rhombohedral Sc2SeP (R-3m) was studied in SCAN, where its mean atomic volume equals 19.6 Å³ per atom.
monoclinic Pb2Cd3ZnSr2Si2 (C2) was studied in hybrid DFT (HSE06), where its mean atomic volume equals 25.7 Å³ per atom.
tetragonal SiTe2 (I-42d) was studied in SCAN+rVV10, where its mean atomic volume equals 33.3 Å³ per atom.
tetragonal SnCd2GeAs4 (I-42m) was studied in DFT (r2SCAN), where its mean atomic volume equals 26.8 Å³ per atom.
Within DFT-PBEsol, trigonal ZnBeSeTe (P3m1) (at 1.5 GPa) is found to have a mean atomic volume of 21.7 Å³ per atom.
Within DFT (r2SCAN), rhombohedral GaZr2C (R-3m) is found to have a mean atomic volume of 16.9 Å³ per atom.
orthorhombic Sc2C (Pnnm) was studied in DFT-PBEsol, where its mean atomic volume equals 16.5 Å³ per atom.
rhombohedral GaRuSr2 (R3m) (+1.5% biaxial strain in the (0001) plane) was studied in PET-MAD-S 1.6 (machine-learned potential), where its mean atomic volume equals 33.2 Å³ per atom.
Z phase (CrNbN) was studied in DFT (r2SCAN), where its mean atomic volume equals 11.1 Å³ per atom. As measured, it has a volume of 11.36 Å³/atom (diffraction).
cubic ordered In0.875Al0.125P (F-43m) was studied in PET-MAD-S 1.6+D3(BJ) (machine-learned potential), where its mean atomic volume equals 24.7 Å³ per atom.
Within PET-OMat-S (machine-learned potential), rock-salt LuSe (Fm-3m) is found to have a mean atomic volume of 22.4 Å³ per atom. In the lab, it shows a volume of 21.67 Å³/atom (diffraction).
tetragonal FeAgS2 (I-4) was studied in HISS, where its mean atomic volume equals 21.4 Å³ per atom. In experiments on FeAgS2 (I-42d), the volume is 20.62 Å³/atom (diffraction).
Within DFT-PBEsol, hexagonal ordered Si0.5Ge0.5 (P-6m2) is found to have a mean atomic volume of 21.2 Å³ per atom.
monoclinic TaSi4GeC4 (Cm) was studied in hybrid DFT (HSE06), where its mean atomic volume equals 12.5 Å³ per atom.
Within DFT-PBEsol, hexagonal CoTiGe (P-6m2) is found to have a mean atomic volume of 13.2 Å³ per atom.
Within DFT (r2SCAN), rhombohedral ordered CGe0.6Si0.4 (R3m) is found to have a mean atomic volume of 11.5 Å³ per atom.
hexagonal Zn4YCd (P6/mmm) was studied in MACE-MPA-0 (machine-learned potential), where its mean atomic volume equals 18.7 Å³ per atom.
tetragonal IrTaTi2 (P42/mmc) was studied in HSEsol, where its mean atomic volume equals 15.6 Å³ per atom.
NbRhAl2 (P4/mmm) was studied in hybrid DFT (HSE06), where its mean atomic volume equals 14.8 Å³ per atom.
tetragonal Al2TiSi (I-4m2) was studied in PBEsol+SOC, where its mean atomic volume equals 14.5 Å³ per atom.
Within PBEsol+D3, hexagonal MgSrSi4 (P6/mmm) is found to have a mean atomic volume of 18.6 Å³ per atom.
Within hybrid DFT (HSE06), Ca2Pt3Si (R-3m) is found to have a mean atomic volume of 18.0 Å³ per atom.
tetragonal Au2RhSc (I4/mmm) was studied in DFT (r2SCAN), where its mean atomic volume equals 16.6 Å³ per atom.
hexagonal CuNiBaSi (P63mc) was studied in WC, where its mean atomic volume equals 19.9 Å³ per atom.